Simulation summary

Formula  Space group  Case  experiment  Method  Remark  Result
AgGaSe$_{2}$  R$\bar{3}$m  -  AgGaSe2 (chalcopyrite, I-42d): density = 5.84 g/cm³ (X-ray)  HSE06 hybrid DFT  -  crystal density 5.773 g cm⁻³; mean distance to the closest neighbouring atom 2.506 Å; unit-cell parameter a 3.805 Å; c 23.09 Å; Ga-site bond length averaged over the 6 nearest neighbours 2.589 Å
Lu$_{3}$ScB$_{8}$  P6/mmm  -  -  r2SCAN meta-GGA  doubtful  highest zone-center phonon frequency of the computed cell 746.9 cm-1
Sc$_{2}$InAlN$_{4}$  P2/m  uniaxially strained by +1.2% along [100]  -  PBEsol on HSE06 bands with spin–orbit coupling  -  orientation-averaged electron mobility at 300 K 140.9 cm²/(V s); longitudinal electron mobility (parallel to stress, 300 K) 105.7 cm²/(V s); average μ$_{e}$ perpendicular to the stress direction at T = 300 K 158.4 cm²/(V s); directionally averaged hole mobility at 300 K 81.82 cm²/(V s); μ$_{p}$ (∥ stress, 300 K) 61.70 cm²/(V s); mean hole mobility transverse to the applied stress at 300 K 91.89 cm²/(V s)
In$_{6}$P$_{3}$AsSb$_{2}$  P3m1  uniaxially strained by -0.5% along [1$\bar{1}$00]  -  r2SCAN+D3(BJ)-ATM+SOC  -  total energy per atom referenced to zero strain 0.165 meV per atom; uniaxial stress (tension positive) -0.368 GPa
TiMo$_{3}$Si$_{2}$C$_{6}$  P3m1  uniaxially strained by -0.75% along [0001]  -  GGA-PBEsol  -  V/N 12 Å³ per atom
K3Cu2AgC6  C2/m  -  -  LC-ωPBE  doubtful: it includes the strain energy of another functional's geometry  mixing energy relative to KCuC$_{2}$ and KAgC$_{2}$ in the P4/mmm structure 0.508 meV per atom
ReOs  Pmma  -  -  GGA-PBEsol  -  D(E) averaged from about 0.4 eV below to about 0.4 eV above E$_{F}$ 0.658 states/eV per atom; polycrystalline shear modulus in the Voigt-Reuss-Hill approximation 253.4 GPa; aggregate Young's modulus Y (VRH) 634.4 GPa; highest zone-center phonon frequency of the computed cell 201.3 cm-1; ΔH$_{mix}$ from the P63/mmc end members Re and Os -96.69 meV per atom; polycrystalline Poisson's ratio ν (Hill average) 0.252
CaTlI3  P21/m  -  -  r2SCAN+rVV10  -  V/N 41 Å³ per atom
BaMg$_{2}$O$_{3}$  Immm  -  -  HSE06 hybrid DFT  -  unit-cell parameter a 3.576 Å; lattice parameter b 4.170 Å; c 10.58 Å; crystal density 4.923 g cm⁻³; mean distance to the closest neighbouring atom 2.150 Å
RuPdP  P4/nmm  -  -  HSE06 hybrid DFT  -  calculated energy gap 0.0 eV
ZrMo$_{5}$Ge$_{2}$  P$\bar{4}$m2  -  -  GGA-PBEsol  -  single-crystal elastic constant C33 384.2 GPa; single-crystal elastic constant C44 104.3 GPa; polycrystalline Poisson's ratio ν (Hill average) 0.280; polycrystalline P-wave velocity 6.291 km/s; transverse acoustic velocity v$_{T}$ in polycrystalline form 3.476 km/s; Debye temperature derived from elastic moduli 463.3 K
Pt$_{7}$Te  Fm$\bar{3}$m  -  -  HSE12  -  calculated energy gap 0.0 eV
AuNCO  Cmcm  -  -  HLE17  -  electron band mass 1.22 m_0
AgBO$_{2}$  I$\bar{4}$2d  -  -  rev-vdW-DF2  -  min. optical phonon freq. at Γ (imag. as negative) 106.9 cm-1; lattice thermal conductivity at 300 K, averaged over x, y and z 8.122 W m⁻¹ K⁻¹; κ$_{ph}$(300 K) perpendicular to the c axis 8.201 W m⁻¹ K⁻¹; κ$_{L}$ along the c axis at 300 K 7.965 W m⁻¹ K⁻¹; average lattice thermal conductivity of the isotopically pure crystal at 300 K 8.209 W m⁻¹ K⁻¹
chalcopyrite CuGaS$_{2}$  -  -  volume = 18.72 Å³/atom (diffraction)  r2SCAN+SOC  -  V/N 19 Å³ per atom
SrScPd$_{2}$Al  I$\bar{4}$m2  -  -  MS1  -  V/N 22 Å³ per atom
YGaAl$_{2}$N$_{4}$  Pmm2  -  -  HSE06 hybrid DFT  -  min. optical phonon freq. at Γ (imag. as negative) 131.3 cm-1
BaZnTe2O7  Ama2, orthorhombic  -2% biaxial strain in the (001) plane  -  r2SCAN meta-GGA  -  total energy per atom referenced to zero strain 7.505 meV per atom; direction-averaged in-plane stress σ$_{ip}$ (positive for tension) -4.362 GPa
CaAl$_{2}$Se$_{4}$  I422  -  -  GGA-PBEsol  -  low-frequency dielectric constant 14
BTe  P$\bar{3}$m1  -  -  r2SCAN+D3(BJ)  -  V/N 21 Å³ per atom
YPdAu$_{4}$  R3m  -  -  r2SCAN-L  -  formation enthalpy -0.5 eV atom⁻¹
Ba4Hf3TiO12  Amm2  -  -  r2SCAN meta-GGA  -  electron band mass 2.20 m_0
SnSiGe2  Pm  -1% uniaxial strain along [010]  -  PET-OMAD-S (machine-learned potential)  -  total energy per atom referenced to zero strain 0.633 meV per atom; uniaxial stress (tension positive) -0.827 GPa
Hf$_{3}$Ti$_{5}$In$_{2}$  C2  -  -  r2SCAN meta-GGA  -  mean nearest-neighbour (NN) distance of titanium for a coordination number of 12 3.017 Å; mean nearest-neighbour (NN) distance of hafnium for a coordination number of 12 3.033 Å